compound & space group & system & method & calculated band gap [eV] & expt. \\
\hline
AgScZr$_{2}$ & P4mm, #99 & - & PBEsol & 0.00 & - \\
gadolinium pyrosilicate (Gd$_{2}$Si$_{2}$O$_{7}$) & C2/m, #12 & at 5 GPa & PBEsol & 3.58 & - \\
tetragonal LiAlSe₂ & I4/mcm & - & DD-r2SCANH & 3.95 & LiAlSe2 (Pna21): band gap = 3.6 eV (powder, optical band gap) \\
dihafnium sulfide (Hf$_{2}$S) & P6$_{3}$/mmc, #194 & +2.4% biaxial strain in the (10-10) plane, other dimensions held & HSE12s+SOC & 0.00 & - \\
SrPbHf$_{2}$S$_{5}$O & Imm2, #44 & - & DD-r2SCANH & 1.72 & - \\
Sc$_{3}$GaO & Pmmm, #47 & - & HSE06 & 0.00 & - \\
CaAuZn$_{2}$Ge & I4mm, #107 & - & HISS & 0.00 & - \\
GeSi$_{6}$C$_{7}$ & R3m, #160 & - & HISS+SOC & 3.04 & - \\
HfSnPtS6 & P3m1 & - & HSE06 & 1.53 & - \\
CsZnSb & P6$_{3}$/mmc, #194 & - & RS-DDH+SOC & 0.87 & - \\
Ba2Zn2AsSbF2 & P4mm & -1% uniaxial strain along [100] & PBEsol & 0.00 & - \\
NaLiZrSe$_{3}$ & C2/m, #12 & +1.6% biaxial strain in the (001) plane, other dimensions held & BLYP & 1.27 & - \\
InAlN2 & P3m1 & -0.75% uniaxial strain along [0001] & HSE06 & 1.80 & Al0.5In0.5N (alloy, wurtzite, P63mc): optical gap = 2.56 eV (film, sputtered on sapphire, degenerate n-type 10^20-10^21 cm-3, Burstein-Moss shifted) \\
Pb$_{5}$Au$_{2}$O$_{8}$ & I4/mmm, #139 & on the lattice of Ba5Au2O8 & HSE06 & 0.93 & - \\
Sr$_{2}$PtCu$_{3}$ & R$\bar{3}$m, #166 & on the lattice of Sr2PtPd3 & HSE06 & 0.00 & - \\
titanium aluminide (TiAl) & P6$_{3}$/mmc, #194 & - & r²SCAN & 0.00 & TiAl (phase not stated): band gap = 0 eV (metallic, no gap) \\